BeGaAlSe₄ (I4̄) | DFT-HSE06 | unit cell dimension a: 5.431 Å | cell parameter along the c axis: 10.68 Å
ordered Zr₂Si₀.₅Ge₀.₅AsTe₂ (I4̄2m) | SevenNet-l3i5 (machine-learned potential) (remark: doubtful: it includes the strain energy of another functional's geometry) | Zr₂GeAsTe₂–Zr₂SiAsTe₂ mixing energy (P4̄m2 endmembers as reference): 0.916 meV per atom
TaCo₃ (I4/mmm), (100) face, 5.4 Å film | DFT-PBEsol | surface formation energy: 3.24 J/m^2
InGa₅Te₃Se₃ (Cm), two-dimensional crystal, 1 layer | MS-PBEl (remark: doubtful) | E_vac − E_CBM: 3.41 eV
Ru₃GaAl₂ (Cmmm), neutral vacancy on the Ga sublattice (V_Ga), 24-atom cell | r2SCAN+SOC | near-Fermi-level density of states (DOS, window half-width ≈ 0.4 eV): 0.895 states/eV per atom
CaPd₂SiP (I4mm) | DFT-HSE06 | near-Fermi-level density of states (DOS, window half-width ≈ 0.4 eV): 0.334 states/eV per atom
MgSiO3 post-perovskite (Cmcm), (110) surface, 5.2 Å film | HISS | E_vac − E_VBM: 8.59 eV
La6NO5 (C2/m), (010) surface, 10.9 Å film | DFT-HSE06 | near-Fermi-level density of states (DOS, window half-width ≈ 0.2 eV): 0.516 states/eV per atom
Ti2Mo2Ru (I4/mmm) | WC | near-Fermi-level density of states (DOS, window half-width ≈ 0.2 eV): 0.496 states/eV per atom
Ti₂RuAl₃ (P6₃/mmc), neutral H interstitial (Hᵢ), 36-atom cell | rev-vdW-DF2 | near-Fermi-level density of states (DOS, window half-width ≈ 0.4 eV): 0.898 states/eV per atom
TaVB₄ (P6/mmm), (112̄0) face, 9.1 Å film | DFT-HSE06 | calculated energy gap: 0.00 eV
HfMn₄Ga (F4̄3m) | DFT-r2SCAN (remark: doubtful: the cell may not be fully relaxed) | near-Fermi-level density of states (DOS, window half-width ≈ 0.4 eV): 1.052 states/eV per atom | spin polarisation near the Fermi level: 8.06 % | maximum site-projected spin moment: 1.988 μ_B
ordered ReS₀.₅Se₁.₅ (P1̄), two-dimensional crystal, 3 layers | HISS | calculated minimum vertical band gap: 2.026 eV
ordered Hg₀.₂₅Zn₀.₇₅S₀.₂₅Te₀.₇₅ (P3m1), neutral vacancy on the Te sublattice (V_Te) (next to 3 Hg and 1 Zn), 32-atom cell, from the pure elements | DFT-HSE06 (remark: doubtful: it includes the strain energy of another functional's geometry) | E_form: 1.22 eV
ordered KI₀.₂₅Cl₀.₇₅ (Pm3̄m) | AM05 | bulk modulus B: 14 GPa
Ag12In3Sn (Fmmm), neutral Ag-on-In antisite (site 1 of 2), 32-atom cell | DFT-r2SCAN | mean outward relaxation of the nearest neighbours around the defect: -0.018 Å | displacement d_max of the most displaced host atom: 0.055 Å
zinc oxide (ZnO) (Pbca), (010) face, 9.6 Å film | HSEsol | calculated minimum vertical band gap: 2.836 eV; vs experiment: bulk ZnO (P63mc): band gap 3.2 eV (bulk)
PdTl₂Br₂Cl₄ (I4/mmm), (100) face, 10.4 Å film | DFT (LDA) (remark: doubtful: it includes the strain energy of another functional's geometry) | surface formation energy: 0.19 J/m^2
TaRe₃S₄Te₄ (R3m), Sb at the Ta position (Sb_Ta), 1 in 4 | HSEsol | near-Fermi-level density of states (DOS, window half-width ≈ 0.4 eV): 0.296 states/eV per atom
Ta₅Co (Cmmm) | DFT-PBEsol | bulk modulus B: 217 GPa
α-quartz SiO2 (P3221), Mg substituting for Si, 1 in 9 | EV93 | net spin magnetic moment per cell: 2.002 μ_B | maximum site-projected spin moment: 0.389 μ_B
Ru5Ir4 (I4/mmm), (100) surface, 16.1 Å film | DFT-r2SCAN | nearest-neighbor distance averaged over all atoms: 2.614 Å | film thickness t from the outermost nuclear positions: 14.60 Å | smallest interatomic separation: 2.537 Å
AcBr₂I (Cmcm) | DFT (LDA) (remark: doubtful: it includes the strain energy of another functional's geometry) | E_form: -2.26 eV atom⁻¹
Ga3P2As (Cc), (010) surface, 11.7 Å film | r2SCAN+D4 | calculated energy gap: 1.30 eV
Ni₂AgSn (Ama2) | rMS-RPBEl | near-Fermi-level density of states (DOS, window half-width ≈ 0.2 eV): 0.645 states/eV per atom
ordered Mg₀.₅Zn₀.₅SiP₂ (I4̄), In at the Mg position (In_Mg), 1 in 5 | DFT-r2SCAN | substitution energy: 1.82 eV
UPTe (I4/mmm) | DFT-r2SCAN | near-Fermi-level density of states (DOS, window half-width ≈ 0.4 eV): 0.975 states/eV per atom | spin polarisation near the Fermi level: 70.59 % | maximum site-projected spin moment: 1.956 μ_B; vs experiment: ordered moment 1.44 μB (for U, at liquid helium temperature, by neutron diffraction)
AgCu₃Al₂ (P3m1), neutral vacancy on the Cu sublattice (V_Cu) (site 3 of 3), 54-atom cell | DFT-PBEsol | near-Fermi-level density of states (DOS, window half-width ≈ 0.4 eV): 0.304 states/eV per atom
Cs₂Pt₃Te₄ (Fmmm), neutral O interstitial (Oᵢ), 36-atom cell | HISS+SOC | calculated largest energy gap near the Fermi level: 1.375 eV | calculated HOMO-LUMO gap: 1.375 eV
RbMgCrF₆ (P312) | DFT-HSE06 | calculated largest energy gap near the Fermi level: 5.952 eV | calculated HOMO-LUMO gap: 5.952 eV | maximum site-projected spin moment: 2.586 μ_B
copper(III) fluoride (CuF₃) (Im3̄), Cd at the Cu position (Cd_Cu), 1 in 8 | DFT-HSE06 (remark: doubtful: the cells may differ in a second way, such as a distortion that only some of them made, so their differences needn't come from the stated change) | near-Fermi-level density of states (DOS, window half-width ≈ 0.4 eV): 0.165 states/eV per atom
Na₂AgAuTe₂ (P6̄m2), (112̄0) face, 4.7 Å film | DFT-HSE06 | E_vac − E_CBM: 2.79 eV